Calculated properties

Q: What does rev-vdW-DF2 give for InBN2 in #38?
A: The calculated E_gap is 0.00 eV.

Q: What does PBE give for TiZr2HfN4 in #25 (biaxial ε_∥ = +2%, (001) plane)?
A: The calculated E_gap is 0.00 eV.

Q: What does PBEsol give for AuSn8Sb in C222 (+4.5% biaxial strain in the (100) plane, other dimensions held)?
A: The calculated E_gap is 0.00 eV.

Task: estimate the r2SCAN result for yttrium monoselenide (YSe) in #225 (at the lattice parameters of YTe).
Answer: calculated E_gap 0.00 eV

Task: estimate the PBEsol result for TiZr3S8 in #38.
Answer: calculated E_gap 0.45 eV

Q: What does GW (G0W0 from LDA) give for 1T-hafnium disulphide in #164 (biaxial ε_∥ = +1.5%, (0001) plane)?
A: The calculated E_gap is 1.91 eV.
As measured, unstrained HfS2 (P-3m1) has a band gap of 2.06 eV (20 K, transmittance and thermoreflectance).

Q: What does HSE06@PBE give for CdSiMoO6 in #149 (ε = +3.6% along [1-100], all other strain components zero)?
A: The calculated E_gap is 3.46 eV.

Q: What does GW (G0W0 from PBE) give for TeMoO6 in #99?
A: The calculated E_gap is 1.68 eV.

Task: estimate the r2SCAN result for Ti5Se4 in #87 (biaxial ε_∥ = +0.75%, (001) plane).
Answer: calculated E_gap 0.00 eV

Task: estimate the PBEsol result for VTi3O8 in #8.
Answer: calculated E_gap 0.18 eV

Q: What does HSE06@PBE give for cadmium gallate spinel?
A: The calculated E_gap is 3.01 eV.
Measurements on it find a band gap of 3.5 eV (powder, diffuse reflectance).

Q: What does PBE+D3(BJ) give for ZnMg3O4 in #47 (sheared by +1.12% between the [001] and [100] axes)?
A: The calculated E_gap is 2.68 eV.

Task: estimate the PBE+D3(BJ) result for cubic rubidium lead tribromide in #221.
Answer: calculated E_gap 1.60 eV

Q: What does HSEsol give for a 2D sheet of ScInS3?
A: The calculated E_gap is 1.46 eV.

Task: estimate the HSE06+D3(BJ) result for GaInCu2O4 in #164.
Answer: calculated E_gap 1.87 eV

Task: estimate the PBEsol result for Zr3HfO8 in #65.
Answer: calculated E_gap 3.42 eV

Q: What does PW91 give for PtIrMo4Nb2 in #6 (uniaxial strain ε = +0.8% along [010])?
A: The calculated E_gap is 0.00 eV.

Q: What does PBE+D3(BJ) give for In4La3Ge in #140 (biaxial ε_∥ = +0.75%, (110) plane)?
A: The calculated E_gap is 0.00 eV.

Task: estimate the PBEsol result for cadmium(II) chloride (CdCl2) in #58.
Answer: calculated E_gap 2.63 eV
When CdCl2 (R-3m) is measured, the band gap is 6.4 eV (single crystal, near-normal-incidence reflectance).

Task: estimate the HSE06 result for W2S3Se in #156.
Answer: calculated E_gap 1.35 eV

Task: estimate the HSE06 result for Au6Na3K3As4 in #8.
Answer: calculated E_gap 0.80 eV

Task: estimate the PBEsol+D3(BJ) result for In4P2AsSb in #160.
Answer: calculated E_gap 0.00 eV

Task: estimate the HSE06@PBE result for Ca2BaSb2 in #164.
Answer: calculated E_gap 1.72 eV

Q: What does r2SCAN give for indium (In) in #141?
A: The calculated E_gap is 0.00 eV.
In experiments on In (I4/mmm), the band gap is 0 eV (a metal, no gap).

Q: What does B3PW91 give for wurtzite aluminum nitride in #186?
A: The calculated E_gap is 6.06 eV.
In the lab, AlN (P63mc) shows a band gap of 6.2 eV (wurtzite, 300 K, direct).

Q: What does PBE0 give for manganese phosphorus trisulfide (MnPS3) in #12 (sheared by +5.4% between the [010] and [100] axes)?
A: The calculated E_gap is 3.46 eV.
In the lab, unstrained MnPS3 (C2/m) shows a band gap of 3.0 eV.

Task: estimate the rev-vdW-DF2 result for B6N5P in #155 (under 2 GPa).
Answer: calculated E_gap 1.70 eV

Q: What does PBE+D3(BJ) give for MoW3S8 in #25 (biaxial ε_∥ = -1.2%, (010) plane)?
A: The calculated E_gap is 0.82 eV.
Measurements on Mo0.25W0.75S2 (alloy, P63/mmc) find an optical gap of 1.9 eV (1 layer, reflectance contrast at room temperature).

Q: What does PBE give for Ba2BiVO6 in I4/m?
A: The calculated E_gap is 0.91 eV.

Task: estimate the PBE result for lanthanum yttrium oxide (LaYO3) in #8 (biaxial ε_∥ = -1%, (001) plane).
Answer: calculated E_gap 3.32 eV

Q: What does SCAN give for SnGeSi4 in #44 (biaxial ε_∥ = -1.5%, (001) plane)?
A: The calculated E_gap is 0.48 eV.

Task: estimate the PBE result for Ta2O5 in Cmmm (+3% uniaxial strain along [100], other dimensions held).
Answer: calculated E_gap 2.06 eV
As measured, unstrained Ta2O5 (phase not stated) has a band gap of 4.0 eV.